compound & space group & case & lab value & theory & remark & result \\
\hline
tetragonal LaYAl₂O₆ & P4/mmm, tetragonal & 1 + 1 superlattice & - & rSCAN & - & electron effective mass 0.52 electron masses \\
cubic MgTiIrZn & F4̄3m, cubic & - & - & SG4 & - & reflectance at 589 nm 57.55 %; refractive index at 589 nm 3.361; extinction coefficient at 589 nm 3.557; refractive index at 193 nm 1.101; extinction coefficient at 193 nm 2.051 \\
TiTaRe4 & F-43m & - & - & PBEsol & - & density of states within about 0.4 eV of the Fermi level 1.112 states/eV per atom \\
tetragonal LaPdGe₂Si & I4mm, tetragonal & - & - & PET-OMat-S (machine-learned potential) & - & volume 20 Å³ per atom \\
AgLaPdPtAl2 & P2/c & 2 + 2 superlattice & - & PBEsol & - & density of states within about 0.4 eV of the Fermi level 0.524 states/eV per atom \\
orthorhombic Au₈CuAgIn₂ & Pmmm, orthorhombic & 1 + 1 superlattice & - & HSE06 & - & volume 18 Å³ per atom \\
monoclinic ordered Ba₀.₅Sr₀.₅InSnH & Pm, monoclinic & 1 + 1 superlattice & - & PBEsol+D3(BJ) & doubtful: it includes the strain energy of another functional's geometry & formation energy -0.5 eV per atom \\
monoclinic ordered ScFeSi₀.₇₅Ge₀.₂₅ & Pm, monoclinic & - & - & r2SCAN & doubtful: a missing or small moment may come from starting with too little spin, or none & density 5.282 g/cm³; mean distance to the nearest neighbour 2.439 Å; lattice constant a 6.547 Å; lattice constant b 4.043 Å; lattice constant c 6.651 Å; mean distance from Fe to its 4 nearest neighbours 2.353 Å \\
monoclinic USb₂O₆ & C2/m, monoclinic & - & volume = 14.96 Å³/atom (diffraction) & rVV10 & - & volume 15 Å³ per atom \\
tetragonal ordered Ta₀.₂₅Nb₀.₇₅Ni & I4mm, tetragonal & - & - & HISS & - & density of states within about 0.4 eV of the Fermi level 0.422 states/eV per atom \\
orthorhombic AgAuCu₄ & Amm2, orthorhombic & 1 + 1 superlattice & - & PBEsol & - & density of states within about 0.4 eV of the Fermi level 0.282 states/eV per atom \\
hexagonal RbGaAsH & P6₃mc, hexagonal & - & - & MS0 & doubtful: it includes the strain energy of another functional's geometry & formation energy -0.4 eV per atom \\
MgCdS2 & I-42d & - & - & TASK & - & calculated band gap 3.9 eV \\
cubic LiIrNiGa & F4̄3m, cubic & - & - & vdW-DF2 & doubtful: it includes the strain energy of another functional's geometry & formation energy -0.3 eV per atom \\
gamma′-TiCo₃ & - & - & volume = 11.38 Å³/atom (diffraction) & SevenNet-l3i5 (machine-learned potential) & - & volume 12 Å³ per atom \\
cubic perovskite yttrium monoaluminate & Pm3̄m, cubic & - & - & evGW0@r²SCAN & - & calculated band gap 4.9 eV \\
chromium thiochloride & - & sheet, two layers, parallel, Cl over Cl & - & LDA & - & largest spin moment on one atom 2.751 μB \\
tetragonal LaYCd₆ & P4/mmm, tetragonal & 1 + 1 superlattice & - & PBEsol & - & volume 23 Å³ per atom \\
tetragonal Hf₂Ti₂Fe₃Ir & P4mm, tetragonal & 2 + 2 superlattice & - & PET-OMat-S (machine-learned potential) & - & formation energy -0.5 eV per atom \\
Sc4CuAuZnAl & R-3m & 2 + 2 superlattice & - & MACE-MPA-0 (machine-learned potential) & - & formation energy -0.5 eV per atom \\
orthorhombic TiMnV₄Mo₂ & Pmmn, orthorhombic & 2 + 2 superlattice & - & PBEsol & - & formation energy -0.1 eV per atom \\
tetragonal FeMoCoPt & P4/nmm, tetragonal & 1 + 1 superlattice & - & LAK & - & calculated band gap 0.0 eV \\
triclinic ordered Sc₀.₂₅Ga₀.₂₅In₀.₂₅Al₀.₂₅N & P1, triclinic & 2 + 2 superlattice & - & DD-r²SCANH & doubtful: the cells may differ in a second way, such as a distortion that only some of them made, so their differences needn't come from the stated change & onset of strong absorption (10 per μm) 4.572 eV \\
tetragonal AuAlZn & P4/mmm, tetragonal & 4 + 4 superlattice & - & r2SCAN & - & formation energy -0.3 eV per atom \\